First-principles data

crystal; space group; system; method; result; experiment
LaZrBr2; -; sheet, +3.6% biaxial strain in its plane; DFT (PBEsol); DOS near E_F (about ±0.2 eV) 1.229 states/eV per atom; -
half-Heusler SnPtMn; F-43m, No. 216; at 12 GPa; DFT (r2SCAN); "DOS near E_F (about ±0.2 eV) 0.505 states/eV per atom; average v_F 6.696 10⁵ m/s; spin polarisation in the vicinity of the Fermi level -21.25 %; largest local magnetic moment (spin contribution) 3.888 μB"; SnPtMn (cubic half-Heusler, F-43m) at ambient pressure: ordered moment = 3.52 μB (for Mn, 2 K, powder neutron diffraction)
Cd3S2Se; P-3m1, No. 164; -; DFT (LDA); DOS near E_F (about ±0.2 eV) 0.196 states/eV per atom; -
VIn2CS; P-6m2, No. 187; -; DFT (PBE); "DOS near E_F (about ±0.2 eV) 0.640 states/eV per atom; spin polarisation in the vicinity of the Fermi level 51.09 %; largest local magnetic moment (spin contribution) 0.793 μB"; -
AlAuSe2; P3m1, No. 156; -; LAK; "DOS near E_F (about ±0.2 eV) 0.151 states/eV per atom; average v_F 2.693 10⁵ m/s"; -
SnInAg6; Pmm2, No. 25; -; DFT (PBE); DOS near E_F (about ±0.2 eV) 0.321 states/eV per atom; -
SnCdSeTe; -; sheet, on the lattice of SnGeSeTe; WC; DOS near E_F (about ±0.2 eV) 0.175 states/eV per atom; -
Ni4AgCuSn2; R-3m; +2.4% uniaxial strain along [1-100], other dimensions held; DFT (PBE); "DOS near E_F (about ±0.2 eV) 0.579 states/eV per atom; strain energy per atom 5.146 meV atom⁻¹; uniaxial stress (tension positive) 4.751 GPa"; -
Ti4CN3; C2/m, No. 12; -; DFT (PBEsol); DOS near E_F (about ±0.2 eV) 0.373 states/eV per atom; -
Si3C; P-4m2; +3.6% biaxial strain in the (001) plane, other dimensions held; r²SCAN+D3(BJ); DOS near E_F (about ±0.2 eV) 0.051 states/eV per atom; -
ordered SnS1.5Se0.5; P3m1, No. 156; -; optB86b-vdW; DOS near E_F (about ±0.2 eV) 0.368 states/eV per atom; -
InN (indium nitride); P-6m2, No. 187; at 3 GPa; DFT (PBEsol); "DOS near E_F (about ±0.2 eV) 0.162 states/eV per atom; average v_F 4.082 10⁵ m/s; enthalpy relative to the wurtzite phase 490.7 meV atom⁻¹"; -
Ta (tantalum); Fm-3m, No. 225; -; DFT (r2SCAN); "DOS near E_F (about ±0.2 eV) 1.100 states/eV per atom; average v_F 5.860 10⁵ m/s"; -
Hf4C3N; Pm-3m; +0.8% biaxial strain in the (001) plane; DFT (PBE); "DOS near E_F (about ±0.2 eV) 0.178 states/eV per atom; strain energy per atom 2.778 meV atom⁻¹; half-trace of the in-plane stress tensor (compression negative) 4.565 GPa"; -
CuAl2 (copper dialuminide); I4/mmm, No. 139; using the RuAl2 cell parameters; DFT (PBE); "DOS near E_F (about ±0.2 eV) 0.416 states/eV per atom; average v_F 10.02 10⁵ m/s"; -
Nb (niobium); -; +2% (001) biaxial strain, out-of-plane dimension fixed; optB88-vdW; "DOS near E_F (about ±0.2 eV) 1.645 states/eV per atom; average v_F 5.225 10⁵ m/s; half-trace of the in-plane stress tensor (compression negative) 6.971 GPa"; -
Pd2SeTe; P-6m2; +2% biaxial strain in the (0001) plane, other dimensions held; DFT (LDA); DOS near E_F (about ±0.2 eV) 0.587 states/eV per atom; -
rock-salt hafnium nitride; -; -; rev-vdW-DF2; "DOS near E_F (about ±0.2 eV) 0.310 states/eV per atom; average v_F 10.73 10⁵ m/s"; -
L10 iron palladium; -; at 1.5 GPa; DFT (r2SCAN); "DOS near E_F (about ±0.2 eV) 0.610 states/eV per atom; average v_F 5.106 10⁵ m/s; spin polarisation in the vicinity of the Fermi level -59.54 %; largest local magnetic moment (spin contribution) 3.264 μB"; FePd (P4/mmm) at ambient pressure: ordered moment = 3.01 μB (for Fe, extrapolated from room temperature to 0 K, by neutron diffraction)
FeCrV2; P4/mmm, No. 123; -; DFT (PBEsol); "DOS near E_F (about ±0.2 eV) 0.637 states/eV per atom; average v_F 2.429 10⁵ m/s"; -
InBAsSb; R3m; -; DFT (PBE); "DOS near E_F (about ±0.2 eV) 0.352 states/eV per atom; average v_F 8.764 10⁵ m/s"; -
ordered Hf0.5Zr0.5N; C2/m, No. 12; under uniaxial strain of +1.5% in the [001] direction; BLYP; DOS near E_F (about ±0.2 eV) 0.259 states/eV per atom; -
BiGaZr2; Amm2, No. 38; -; DFT (PBEsol); "DOS near E_F (about ±0.2 eV) 0.368 states/eV per atom; average v_F 3.654 10⁵ m/s"; -
Ta2N; P-31m; -; DFT (PBEsol); DOS near E_F (about ±0.2 eV) 0.348 states/eV per atom; -